We ran SevenNet-0 (machine-learned potential) on Al2HfF8 [C2/m] (ε_biax = -1% in the (010) plane) and found that its E_strained − E_unstrained is 1.187 meV atom⁻¹ and its average in-plane stress (tensile positive) is -1.393 GPa.
When Au3W [Pmmn] (-0.75% axial strain in the [010] direction) is calculated with HSE12, the volume per atom is 16.7 A^3/atom.
We ran DFT-LDA on RbAsH4 [C2] (remark: doubtful: it includes the strain energy of another functional's geometry) and found that its E_f is -0.05 eV/atom.
When NbScCaRaO6 [F-43m] is calculated with HSE06 hybrid DFT, the computed smallest direct gap is 4.327 eV.
When CdCu7 [Fm-3m] (under uniaxial strain of +1.5% in the [001] direction, other dimensions fixed) is calculated with GFN1-xTB (tight binding), the E_strained − E_unstrained is 0.604 meV atom⁻¹ and the uniaxial tensile stress (negative in compression) is 0.908 GPa.
We ran r2SCAN meta-GGA on Au6Cd [R-3] (on the lattice of Au6Ga) and found that its density of states within about 0.2 eV of the Fermi energy is 0.276 states/eV per atom.
When ZnRu2Mo [Fm-3m] is calculated with AM05, the lowest Γ-point phonon frequency excluding acoustic modes (imaginary reported as negative) is 145.8 cm⁻¹.
We ran GGA-PBEsol on MoMn2N [R3m] (ε_biax = +1% in the (11-20) plane) and found that its volume per atom is 10.5 A^3/atom.
When Al4Ga2AsSb5 [Pmm2] is calculated with r2SCAN meta-GGA, the a-axis lattice constant is 4.305 Å, the b-axis length is 12.94 Å, the unit cell dimension c is 6.077 Å, the theoretical density is 4.569 g cm⁻³ and the average nearest-neighbor distance is 2.604 Å.
We ran GFN1-xTB (tight binding) on B6P5As [Cm] (+1.12% shear strain between [001] and [010]) (remark: doubtful) and found that its effective mass of electrons is 0.49 m_0.
When InNiTlF6 [P312] is calculated with GGA-PBEsol (remark: doubtful: two programs disagree under PBEsol), the hole effective mass (harmonic mean over directions) is 6.000 m_0.
When Nb2WReS8 [Pmm2] is calculated with r²SCAN+rVV10, the density of states within about 0.4 eV of the Fermi energy is 0.449 states/eV per atom, the VRH shear modulus G is 35.56 GPa, the E_Hill is 88.27 GPa and the Poisson's ratio (Voigt–Reuss–Hill average) is 0.241.
We ran vdW-DF on ZrPbO3 [Amm2] and found that its computed band gap is 2.71 eV.
When Hf2Cu2PbSiAs2 [P-4m2] is calculated with PET-OMat-S (machine-learned potential), the lowest Γ-point phonon frequency excluding acoustic modes (imaginary reported as negative) is 47.84 cm⁻¹.
When SnMnTl2Te4 [I-42m] is calculated with r2SCAN meta-GGA, the volume per atom is 33.3 A^3/atom. Experimentally, it has a volume of 31.72 Å³/atom (175 K, diffraction).
We ran GGA-PBEsol on ScRuCuSn [F-43m] and found that its B_0 is 148 GPa.
When InGa5N6 [P2/m] (lattice fixed to that of Sc5InN6) is calculated with HSEsol (remark: doubtful: a control may not isolate what it is meant to, or may not be quite as described), the computed smallest direct gap is 1.258 eV.
We ran PBEsol+DMFT on Sn3Ni3Au [Cm] and found that its largest screened d-shell local moment in the paramagnetic phase is 0.051 Bohr magnetons, its largest instantaneous d-shell moment m_inst is 0.966 Bohr magnetons and its mass enhancement factor is 1.212.
We ran DFT-LDA on ordered Ga2.5Al0.5NAs2 [Cm] and found that its density of states within about 0.4 eV of the Fermi energy is 0.039 states/eV per atom.
We ran rVV10 on Si2HCl5 [P21/c] (pressure: 0.5 GPa) and found that its lowest Γ-point phonon frequency excluding acoustic modes (imaginary reported as negative) is 20.73 cm⁻¹.
We ran r2SCAN meta-GGA on Au2Se [P-3m1] and found that its density of states within about 0.2 eV of the Fermi energy is 0.520 states/eV per atom, its avg. Fermi velocity v_F is 8.548 10⁵ m/s, its VRH shear modulus G is 23.44 GPa, its E_Hill is 65.54 GPa, its second-order elastic constant C11 is 134.8 GPa and its second-order elastic constant C12 is 77.09 GPa.
We ran r2SCAN meta-GGA on post-perovskite MgGeO3 [Cmcm] (+1% biaxial strain in the (001) plane, other dimensions held) and found that its computed smallest direct gap is 3.410 eV. Measurements on unstrained MgGeO3 (Pbca) find an optical gap of 5.68 eV (polycrystal, 295 K, diffuse reflectance).
When CaBiF6 [P-3] is calculated with GGA-PBEsol, the density of states within about 0.4 eV of the Fermi energy is 0.843 states/eV per atom and the total-energy difference E − E(ordered R-3) is 115.2 meV atom⁻¹.
When LaLiTe2 [R-3m] is calculated with GGA-PBEsol (remark: without LO-TO splitting), the ω_max(Γ) is 201 cm⁻¹.
We ran GGA-PBEsol on ZnSc3O [Cmcm] and found that its volume per atom is 16.1 A^3/atom.
We ran GGA-PBEsol on InCdLiSe3 [Cm] (ε_biax = +3% in the (010) plane) and found that its computed smallest direct gap is 0.890 eV.
When C12H16CdN2S8 [C2/m] (+0.8% biaxial strain in the (010) plane) is calculated with r²SCAN+D3(BJ) (remark: doubtful), the hole effective mass (harmonic mean over directions) is 3.144 m_0.
When Hg5Cu4Mn [P4/mmm] (ε_biax = +1.2% in the (001) plane) is calculated with vdW-DF2, the density of states within about 0.2 eV of the Fermi energy is 0.367 states/eV per atom, the spin polarisation near the Fermi level is -26.20 % and the largest local spin magnetic moment μ_spin is 3.888 Bohr magnetons.
We ran r²SCAN+D3(BJ) on ordered HfSe1.8Te0.2 [P3m1] (ε_biax = -1% in the (0001) plane) and found that its density of states within about 0.4 eV of the Fermi energy is 0.148 states/eV per atom, its E_strained − E_unstrained is 2.495 meV atom⁻¹ and its average in-plane stress (tensile positive) is -1.468 GPa.
We ran MACE-MPA-0 (machine-learned potential) on Cu5Al [P2/m] and found that its VRH shear modulus G is 42.96 GPa, its E_Hill is 115.9 GPa, its Poisson's ratio (Voigt–Reuss–Hill average) is 0.349, its polycrystalline longitudinal sound velocity is 4.906 km s⁻¹, its transverse sound velocity v_t of the polycrystalline aggregate is 2.361 km s⁻¹ and its Debye temperature derived from elastic moduli is 341.6 K.
When ordered Mg0.5Hg0.5Te [Fdd2] is calculated with DFT-LDA, the volume per atom is 33.2 A^3/atom.
When PbHg3Te4 [Pm-3m] is calculated with optB88-vdW, the computed band gap is 0.00 eV.